HISS predicts that UBiTe (space group P4/nmm) (+1% equibiaxial strain in (001)) has a theoretical energy band gap of 0.00 eV.
r2SCAN predicts that Au₅NiP (space group P4/mmm) (remark: doubtful) has a S-wave velocity of the polycrystalline material of 1.236 km/s and a θD from elastic constants of 162.6 K.
r2SCAN gives MgAuCl₃ (space group R3̄) (remark: doubtful: it relaxed to a cell whose proportions differ from the given one's by over 8%) a mean atomic volume of 22.5 Å³ per atom.
PET-OMat-S (machine-learned potential) predicts that HfZr₆In (space group Amm2) (uniaxial [001] strain of +1.6%) has an E_strain of 1.715 meV/atom and a uniaxial stress σ (positive in tension) of 1.468 GPa.
PBEsol predicts that GdSn₃ (space group P4/mmm) (uniaxial [110] strain of -1%) has a lattice constant a of 4.624 Å, a cell length c of 4.677 Å, a volumetric mass density of 8.524 g/cc, a mean NN distance of 3.254 Å, a shortest Gd–neighbor distance in the first coordination shell of 3.254 Å and a largest Gd–ligand distance in the first coordination shell of 3.288 Å.
LDA predicts that WTe₃ (space group Cmcm) (+1.8% shear, axes [001] and [100]) has a DOS within ~0.2 eV of EF of 0.404 states/eV per atom, an E_strain of 1.527 meV/atom and a shear stress of 1.112 GPa.
PET-OMat-S (machine-learned potential) predicts that Ti₄Al₂Sn₅Ge (space group Cm) (remark: without LO-TO splitting) has a highest Γ-point phonon frequency of 296 1/cm.
r²SCAN+rVV10 gives Sc₂Pd₃Ag (space group P4mm) (+2% equibiaxial strain in (001)) a DOS within ~0.2 eV of EF of 0.561 states/eV per atom.
PET-MAD-S 1.6 (machine-learned potential) gives Li2TlGaSe4 (space group I-42m) a mean atomic volume of 25.0 Å³ per atom.
LDA gives AlInGa₂PSb₃ (space group P1) (P1 ordering, 50% unlike pairs) a formation energy from the elements of -0.15 eV/atom.
r²SCAN+D4 predicts that carbon dioxide (CO₂) (space group Pbcn) (at 8 GPa) has a theoretical Eg^dir of 7.651 eV.
r2SCAN gives Ni₂PdSn₂ (space group P3m1) (+1% equibiaxial strain in (0001)) a strain perpendicular to the (0001) plane of -0.573 %.
LDA gives NiCo₆In (space group P4/mmm) a magnetic moment of 1.12 μB/atom.
HSE06 predicts that Cd₅Hg₂Te₇ (space group R3m) has a theoretical energy band gap of 0.82 eV.
PBEsol+DMFT predicts that GaCoF6 (space group R-3) (at 2.5 GPa) has a long-time d-shell moment in the paramagnet (maximum over sites) of 3.816 Bohr magnetons and a highest instantaneous on-site magnetic moment of the d electrons of 3.837 Bohr magnetons.
In experiments on C8H32B6CrO2 (P21/c) at ambient pressure, the volume is 8.84 Å³/atom (193 K, diffraction). r²SCAN+rVV10 gives C₈H₃₂B₆CrO₂ (space group P2₁/c) (at 3 GPa) (remark: not the ground state; doubtful: the run may have ended in a false, metastable or unconverged electronic or spin state) a mean atomic volume of 6.9 Å³ per atom.